DFT results

| crystal | space group | system | experimental value | method | remark | result |
|---|---|---|---|---|---|---|
| La4AgZn3 | P4/mmm, tetragonal | - | - | r²SCAN+SOC | - | DOS within ~0.4 eV of EF 0.922 states/eV per atom |
| Hf2Mo2C3 | C2/m, monoclinic | - | - | PBEsol | without LO-TO splitting | maximum zone-center phonon frequency (no LO-TO splitting) 725 1/cm |
| FeSeS | P213 | (001) surface, 5.5 Å film | - | HSE06 | - | surface energy γ 0.91 J/m^2 |
| (0001)-oriented Ca2Mg4Zn surface | R-3m, rhombohedral | 14.8 Å thick film | - | PBEsol | - | surface energy γ 0.68 J/m^2 |
| Ca2MgPd3As4 | P-4m2 | Pt substituting for Pd (4-fold site), 1 in 12 | - | TM | doubtful: it includes the strain energy of another functional's geometry | substitution energy E_sub 0.11 eV |
| NaLiMn2Cl6 | R3, rhombohedral | - | - | SCAN | doubtful: it includes the strain energy of another functional's geometry | ΔEf -1.78 eV per atom |
| (11-20)-oriented SrMg2As2 surface | P-3m1, trigonal | 13.2 Å thick film | - | PBEsol | - | electron affinity 3.06 eV |
| BaCu3O4 | Cmmm, orthorhombic | Mg incorporated on the Cu sublattice (site 1 of 2), 1-in-12 replacement | - | PBEsol+DMFT | - | largest paramagnetic-state d-shell local moment at long times 0.590 μB; largest equal-time local magnetic moment of any d shell 0.914 μB |
| TaMoS4 | Pmma, orthorhombic | - | - | HSE06+D3(BJ) | - | atomic volume 17.5 Å³/atom |
| Zr3NbO | R-3m | F substituting for O, 1 in 7 | - | GAM | - | DOS within ~0.4 eV of EF 0.845 states/eV per atom |
| (100)-oriented LiAgSO4 surface | I-4, tetragonal | 12.7 Å thick film | - | HSE06 | - | electron affinity 3.25 eV |
| (11-20)-oriented CrNbCN surface | R3m, rhombohedral | 9.2 Å thick film | - | PBEsol | - | surface energy γ 2.65 J/m^2 |
| (11-20)-oriented Ga4AlN2As3 surface | R3m, rhombohedral | 5.5 Å thick film | - | BEEF-vdW | - | electron affinity 4.53 eV |
| chalcopyrite ZnSiAs2 | I-42d | Te substituting for As, 1 in 16 | undoped ZnSiAs2 (I-42d): band gap 1.7 eV | HSE06 | - | calculated maximum bandgap in the neighbourhood of the Fermi energy 1.439 eV; calculated HOMO-LUMO energy gap ΔEHL 0.000 eV |
| CaCuZnAl | R3m, rhombohedral | neutral Zn-site vacancy, 32-atom cell, μi = μi(pure element) | - | SevenNet-0 (machine-learned potential) | - | E_form 0.72 eV |
| Sr2CdO3 | P-3m1, trigonal | - | - | r²SCAN+D4 | - | ΔEf -2.43 eV per atom |